Simulation summary

Formula & Space group & expt. & Functional & Remark & Calculated band gap [eV] \\
\hline
orthorhombic ScB$_3$O$_6$ & #72 & - & HSE06 hybrid DFT & - & 5.8 \\
orthorhombic CdSiAsP & #24 & - & DD-RSH-CAM with spin-orbit coupling & - & 1.8 \\
tetragonal Ga$_4$SnSb$_2$Te & #121 & - & HSE06 hybrid DFT & - & 0.8 \\
CuAl5S8 & P-42m & - & an optimally tuned hybrid with spin-orbit coupling & - & 3.3 \\
monoclinic Hf$_3$ZrO$_8$ & #3 & - & HSE06 hybrid DFT & - & 6.2 \\
trigonal Mg$_2$ZnAs$_2$ & #156 & - & DD-RSH-CAM with spin-orbit coupling & - & 1.1 \\
trigonal SrCa$_2$P$_2$ & #164 & - & HSE06 hybrid DFT & - & 2.3 \\
BaCu2GeS4 & P3121 & band gap = 2.49 eV (UV-vis diffuse reflectance) & HSE06 hybrid DFT & - & 2.4 \\
CaFe2O4-type magnesium aluminum oxide & - & - & HSE06 hybrid DFT & - & 7.1 \\
K2Cd3GeP4 & Cm & - & HSE06 hybrid DFT & - & 0.0 \\
tetragonal SrTi$_2$Nb$_2$O$_6$ & #123 & - & HSE06 hybrid DFT & - & 0.0 \\
RbSF5 & Pnma & - & HSE06 hybrid DFT & - & 6.5 \\
monoclinic Hf$_3$SnO$_8$ & #3 & - & DD-RSH-CAM with spin-orbit coupling & - & 6.8 \\
MgCdSi2P4 & I-4 & - & HSE06 hybrid DFT & - & 2.1 \\
trigonal STGS & #150 & - & TASK & - & 5.7 \\
PrHfSbO6 & P312 & - & HSE06 hybrid DFT & 4f levels left out & 5.2 \\
monoclinic Sb$_3$AsTe$_6$ & #11 & - & HSE06 hybrid DFT & - & 0.3 \\
orthorhombic Sc$_4$Ni$_2$C$_5$ & #25 & - & r2SCAN meta-GGA & - & 0.0 \\
SrAlGeF & P3m1 & - & r2SCAN meta-GGA & - & 0.9 \\
orthorhombic CaPbTi$_2$O$_6$ & #26 & - & G0W0 with spin-orbit coupling & - & 3.8 \\
cubic Cd$_4$TeS$_3$ & #215 & - & an optimally tuned hybrid with spin-orbit coupling & - & 2.0 \\
tetragonal Ga$_2$GeSe & #122 & - & DD-RSH-CAM with spin-orbit coupling & - & 1.2 \\
half-Heusler GdPdBi & - & band gap = 0.07 eV (polycrystal, thermal activation of resistivity above room temperature) & r2SCAN meta-GGA & - & 0.2 \\
orthorhombic Hg$_3$Te$_2$Se & #44 & - & HSE06 hybrid DFT & - & 0.0 \\
orthorhombic TaFeSi & #62 & - & r²SCAN+rVV10 & - & 0.0 \\
trigonal CaMn$_2$As$_2$ & #164 & - & HSE06 hybrid DFT & - & 1.0 \\
β-stannous tungstate & - & band gap = 2.7 eV (β (cubic), direct, approximate) & DD-RSH-CAM with spin-orbit coupling & - & 5.6 \\
rhombohedral KTbO$_2$ & #166 & - & HSE06 hybrid DFT & 4f levels left out & 5.5 \\
monoclinic MoTe$_2$O$_7$ & #14 & - & HSE06 hybrid DFT & - & 4.0 \\
rhombohedral LuCuO$_2$ & #166 & - & an optimally tuned hybrid with spin-orbit coupling & - & 4.6 \\
Zn3BeSe4 & R3m & - & HSE06 hybrid DFT & - & 2.8 \\
monoclinic AgZnGaS$_3$ & #8 & - & HSE06 hybrid DFT & - & 1.9 \\